Calculated properties

With HSE, we obtain for full-Heusler Ba2AuSb (remark: doubtful: it includes the strain energy of another functional's geometry) a ΔEf of -1.04 eV atom⁻¹.
Calculations on Hf2MnPd (Fm-3m) with HISS yield a calculated band-gap energy of 0.00 eV.
Calculations on Ag2CdSiS2Te2 (Fmm2) with PET-OMAD-S (machine-learned potential) yield a bulk modulus B of 52 GPa.
With PBEsol+SOC, we obtain for CoPt2Sn (P4/mmm) (fixed RhPt2Sn cell) a magnetization M of 0.27 μ_B/atom.
Calculations on Ta7Mo (Cmmm) with HSE yield a calculated band-gap energy of 0.00 eV.
With r²SCAN+rVV10, we obtain for NbNi2Zn3 (P4/mmm) a ΔEf of -0.19 eV atom⁻¹.
Calculations on TiPtSSe3 (Pm) (+0.75% biaxial strain in the (100) plane) with PBEsol+DMFT yield a calculated band-gap energy of 0.36 eV.
Calculations on CsPbSb (R3m) with GGA-PBEsol yield a Debye temperature ΘD from the average sound velocity of 122.4 K.
With DD-r²SCANH, we obtain for R-Nb2O5 (C2/m) (+2% strain applied along the [010] axis) a calculated band-gap energy of 4.38 eV. When unstrained Nb2O5 (phase not stated) is measured, the band gap is 3.48 eV.
Calculations on BeCd4Se5 (I-4) with HSE yield a calculated band-gap energy of 1.93 eV.
With r²SCAN, we obtain for Na2TlBiI3Br3 (P1) a relative permittivity εr (electronic contribution, averaged over directions) of 4.185 and a mean long-wavelength refractive index of 2.046.
Calculations on CsAsS2 (R-3m) with r²SCAN yield a me* of 0.23 m_e.
Calculations on PtIr2Cu3 (P-6m2) (+2.25% equibiaxial strain in (0001), other strain components zero) with r²SCAN yield a lowest zone-centre optic mode frequency (negative when imaginary) of 39.24 cm^-1.
With SOGGA, we obtain for Ba2Se3 (I41md) a lowest zone-centre optic mode frequency (negative when imaginary) of 32.87 cm^-1.
With HSE06+D3, we obtain for Br2ICl (C2/m) a shortest Br–neighbor distance in the first coordination shell of 2.376 Å and a first-shell Br bond distance (max.) of 2.709 Å.
Calculations on BeZnPb2As4 (I-42m) with PET-OMAD-S (machine-learned potential) yield a shear modulus (VRH average) of 24.86 GPa, an E_Hill of 64.93 GPa, an elastic stiffness constant C11 of 80.31 GPa, an elastic stiffness constant C12 of 43.26 GPa, an elastic stiffness constant C13 of 46.08 GPa and an elastic stiffness constant C33 of 71.61 GPa.
Calculations on BaRh (P6_3/mmc) with r²SCAN+rVV10 yield a ΔEf of -0.18 eV atom⁻¹.
Calculations on Ta4GaGe (I422) with HSEsol+SOC yield a DOS within ~0.4 eV of EF of 0.409 states/eV per atom.
With MS0, we obtain for SrHfF6 (Fm-3m) (initially in the Fm-3m phase) a ΔEf of -3.93 eV atom⁻¹.
Calculations on InGaSe2 (P3m1) (+3% shear, axes [11-20] and [0001]) with RS-DDH yield a calculated lowest direct band-gap energy E_dir of 1.405 eV.
With EV93, we obtain for ZrSe2 (R-3m) (on the lattice of ZrS2) a calculated band-gap energy of 0.00 eV. When unstrained ZrSe2 (1T, P-3m1) is measured, the band gap is 1.2 eV.
Calculations on Nb5Hf (C2/m) with HSE yield a calculated band-gap energy of 0.00 eV.
Calculations on Rb2TeBr4 (I4/mmm) with LDA yield a shear modulus (VRH average) of 8.37 GPa, an E_Hill of 21.05 GPa, an elastic stiffness constant C11 of 31.26 GPa, an elastic stiffness constant C12 of 9.74 GPa and an elastic stiffness constant C13 of 7.90 GPa.
With PET-MAD-S 1.6 (machine-learned potential), we obtain for Au2CuVTe4 (P-42m) a ΔEf of -0.24 eV atom⁻¹.
Calculations on Al2TeSe4 (I4/m) with PET-MAD-S 1.6 (machine-learned potential) yield an elastic stiffness constant C44 of 19.66 GPa, a νH of 0.152, a polycrystalline P-wave velocity of 3.391 km/s, a vt (polycrystal) of 2.171 km/s and a Debye temperature ΘD from the average sound velocity of 236.9 K.
With r²SCAN+D3(BJ), we obtain for Tl2Ga2S3Te (P3m1) (P = 1 GPa) a lowest zone-centre optic mode frequency (negative when imaginary) of 20.25 cm^-1.
With MACE-MPA-0 (machine-learned potential), we obtain for Rb2SeCl4IBr (I4mm) (+1.5% shear, axes [100] and [001]) (remark: doubtful: the cells may differ in a second way, such as a distortion that only some of them made, so their differences needn't come from the stated change) a ΔE vs. the undeformed cell of -2.360 meV atom⁻¹ and a shear stress of 0.004 GPa.
Calculations on CdAs2 (I4_122) with GGA-PBEsol yield a bulk modulus B of 45 GPa.
Calculations on RbAuClF2 (C2/m) with GGA-PBEsol (remark: doubtful) yield a me* of 4.58 m_e.
With r²SCAN, we obtain for Zr4W4Al3Ga (Amm2) a V/N of 18.2 Å³/atom.
With RPA@r²SCAN, we obtain for VWTiRu (F-43m) a ΔEf of -0.10 eV atom⁻¹.
Calculations on Pt3TeSOSe3 (Cm) with rVV10 yield a ΔEf of -0.34 eV atom⁻¹.